Calculated properties

With DFT (LDA), we obtain for PbCd3SeTe3 (R3m, No. 160) a formation energy of -0.3 eV atom⁻¹.
With Stillinger-Weber (force field), we obtain for Cd2HgZnTe4 (P-4m2) an elastic constant C44 of 20.60 GPa, a Poisson's ratio νH in the Hill approximation of 0.321, a polycrystalline P-wave velocity of 3.292 km/s, an aggregate shear-wave velocity VS of 1.691 km/s and a Debye temperature from elastic constants of 176.8 K.
With r²SCAN+rVV10, we obtain for CdHfN2 (cadmium hafnium nitride) (I4_1/amd, No. 141) an average electron effective mass of 0.23 m0.
Calculations on Si2CGe (Fmm2) (-0.8% uniaxial strain along [001]) with SCAN+rVV10 yield a volume per atom of 16 Å3/atom.
With DFT-PBEsol, we obtain for La3CaAu intermetallic (Pm-3m, No. 221) a Poisson's ratio νH in the Hill approximation of 0.446, a polycrystalline P-wave velocity of 2.851 km/s, an aggregate shear-wave velocity VS of 0.894 km/s and a Debye temperature from elastic constants of 88.76 K.
With GAM, we obtain for NiAs-type SnIr (P6_3/mmc, No. 194) (at 3 GPa) a N(E) within ~0.2 eV of EF of 0.390 states/eV per atom and an average vF of 7.797 10⁵ m/s.
With r²SCAN+D3(BJ), we obtain for Na2PdS2 (sodium palladium sulfide) (Immm, No. 71) a static dielectric constant of 12.
Calculations on Al3NP2 (Imm2, No. 44) with PET-OMAD-S (machine-learned potential) yield a Debye temperature from elastic constants of 585.4 K.
With DFT-HSE06, we obtain for fluorite-type Sn2Pt (biaxially strained by +2% in the (111) plane) (remark: without LO-TO splitting) a highest Γ-point phonon frequency of 146 cm^-1.
With DFT-PBEsol, we obtain for CsRbSr2P2 (cesium rubidium strontium phosphide) (P4mm, No. 99) a hole effective mass (harmonic mean over directions) of 0.704 m0, a G_Hill of 7.11 GPa, a modulus of elasticity (Hill average) of 19.13 GPa, an elastic constant C11 of 39.66 GPa and an elastic constant C12 of 5.22 GPa.
With DFT-PBEsol, we obtain for CaPdAu4 intermetallic (F-43m, No. 216) a formation energy of -0.4 eV atom⁻¹.
When CoMnGe (hexagonal Ni2In-type, P63/mmc) is measured, the ordered moment is 2.4 μB (for Mn, NMR). With DFT-r2SCAN, we obtain for hexagonal CoMnGe (P6_3/mmc, No. 194) (+1.5% uniaxial strain parallel to [11-20]) a N(E) within ~0.2 eV of EF of 0.389 states/eV per atom, a spin polarization ratio near the Fermi energy of 0.23 %, a largest atomic spin magnetic moment of 3.668 Bohr magnetons, a strain energy of 1.801 meV/atom and an axial stress under uniaxial loading (tensile positive) of 3.152 GPa.
With TM, we obtain for Sc2MoO6 (scandium molybdenum oxide) (I-42m, No. 121) a volume per atom of 12 Å3/atom.
With r²SCAN+rVV10, we obtain for NbNi6Ga (P-6m2) (remark: doubtful: it includes the strain energy of another functional's geometry) a formation energy of -0.2 eV atom⁻¹.
As measured, SrP2O6 (phase not stated) has a formation enthalpy of -587.5 kcal/mol (derived from vapour pressure data, Knudsen effusion). With r²SCAN+D4, we obtain for SrP2O6 (P-31m) a formation energy of -2.6 eV atom⁻¹.
Calculations on Ti6PtAl2 intermetallic (P-62m, No. 189) with DFT-PBEsol yield a volume per atom of 16 Å3/atom.
With rVV10, we obtain for MoV2S6 (R-3) (on the lattice of MoSn2S6) an average nearest-neighbour interatomic distance of 2.353 Å and an average V-site bond length (6 nearest neighbors) of 2.508 Å.
With DFT-HSE06, we obtain for HfZrIn intermetallic (P6_3/mmc, No. 194) a theoretical electronic band gap of 0.0 eV.
With DFT-HSE06, we obtain for Na2CuAg3Cl6 (sodium copper silver chloride) (C2, No. 5) (biaxially strained by -2.4% in the (100) plane) a theoretical smallest direct gap of 2.720 eV.
Calculations on CaCu5-type Pt5Sr with CHGNet 0.3.0 (machine-learned potential) yield a lowest zone-center optical phonon frequency (negative if imaginary) of 34.31 cm^-1.
Calculations on Cd2TeO (P-4m2) with DFT-HSE06 yield a N(E) within ~0.4 eV of EF of 0.177 states/eV per atom.
Calculations on molybdenum dinitride (P-6m2, No. 187) (+2.25% (0001) biaxial strain, out-of-plane dimension fixed) with TASK yield a theoretical electronic band gap of 0.9 eV.
With DFT-r2SCAN, we obtain for Mg3Sn2Se5 (R-3m) a volume per atom of 23 Å3/atom.
Calculations on Sr3TaVO8 (strontium tantalum vanadium oxide) (R3m, No. 160) with r²SCAN+D3(BJ)-ATM yield a volume per atom of 15 Å3/atom.
With DFT-PBEsol, we obtain for TiAu3 intermetallic (Fmmm, No. 69) a N(E) within ~0.4 eV of EF of 0.705 states/eV per atom.
With PET-OMat-S (machine-learned potential), we obtain for InGa2Se2 (Cm) (on the lattice of InGa2Te2) (remark: without LO-TO splitting) a highest Γ-point phonon frequency of 141 cm^-1.
With GW (G0W0@r²SCAN), we obtain for BaSr2TiSn2O9 (P3m1) a theoretical electronic band gap of 5.0 eV.
Calculations on NbIr2Al (Fm-3m) with WC yield a N(E) within ~0.2 eV of EF of 1.442 states/eV per atom and an average vF of 2.301 10⁵ m/s.
With DFT-HSE06, we obtain for InGeGaTe3 (I4mm, No. 107) (biaxially strained by +1% in the (100) plane) (remark: doubtful: the average over energy may be far from the value at the Fermi level itself, and can even change the other way) a N(E) within ~0.2 eV of EF of 0.321 states/eV per atom.
With DFT-r2SCAN, we obtain for Hf2O (hafnium oxide) (P-3m1, No. 164) a N(E) within ~0.2 eV of EF of 0.214 states/eV per atom, an average vF of 7.049 10⁵ m/s, an isotropically averaged Drude plasma energy of 4.370 eV, an ab-plane unscreened plasma frequency of 3.737 eV, a Drude ħω_p (c-axis component) of 5.419 eV and a direction-averaged ρλ of 18.83 10⁻¹⁶ Ω m².
With DFT-HSE06, we obtain for Fe3Ni5 intermetallic (P2/m, No. 10) a magnetic moment per atom of 1.7 μB/atom.
With DFT-PBEsol, we obtain for YInO3 (Pnma) (+1.6% biaxial strain in the (010) plane, other dimensions held) a lowest zone-center optical phonon frequency (negative if imaginary) of -37.20 cm^-1, an average ε∞ of 4.739 and a long-wavelength index of refraction (isotropic average) of 2.177.